Calculated properties

crystal, space group, case, theory, remark, result, observed
NbTi2CN2, No. 107, on the lattice of Ti2VCN2, PBE+rVV10L, -, D(E) averaged from about 0.2 eV below to about 0.2 eV above E_F 0.295 states/eV per atom, -
Li3Sb, Fm-3m, at 4.5 GPa, SCAN, -, calculated lowest direct bandgap 3.302 eV, "Li3Sb (Fm-3m): smallest direct gap = 3.1 eV (film, optical)"
AlB2-type ScB2, -, -, r2SCAN, -, D(E) averaged from about 0.2 eV below to about 0.2 eV above E_F 0.281 states/eV per atom; average band velocity magnitude at E_F 6.316 10⁵ m/s, -
A15 IrNb3, -, -, PET-OMAD-S (machine-learned potential), without LO-TO splitting, highest-frequency Γ mode without LO–TO splitting 274 cm⁻¹, -
PdRbCsC2, No. 156, -, PBE, -, "E_mix (ref. Rb2PdC2 and Cs2PdC2, both P-3m1) 5.713 meV per atom", -
PdK2Br4, No. 123, +1% uniaxial strain along [001], LDA, -, energy relative to the unstrained structure 0.217 meV per atom; uniaxial stress (tension positive) 0.221 GPa, -
YAlO3, No. 156, -, LDA (VWN), -, orientationally averaged effective hole mass (harmonic average) 1.301 m_e, -
marcasite FeTe2, No. 58, -, PBEsol, doubtful, D(E) averaged from about 0.2 eV below to about 0.2 eV above E_F 0.113 states/eV per atom, -
CuIr, No. 123, -, WC, -, D(E) averaged from about 0.2 eV below to about 0.2 eV above E_F 1.497 states/eV per atom; average band velocity magnitude at E_F 3.503 10⁵ m/s; direction-averaged Drude plasma frequency 7.514 eV; intraband plasma energy for polarisation parallel to the basal plane 8.046 eV; Drude ħω_p (c-axis component) 6.315 eV; orientationally averaged ρλ figure of merit 4.389 10⁻¹⁶ Ω m², -
GaBP2, No. 160, -, PET-MAD-S 1.6 (machine-learned potential), -, formation enthalpy -0.2 eV per atom, -
GaTlPAs, No. 160, -, LDA, -, formation enthalpy -0.1 eV per atom, -
ordered Sc0.5Al0.5N, No. 123, -0.5% uniaxial strain along [110], PBEsol, -, incompressibility 229 GPa, -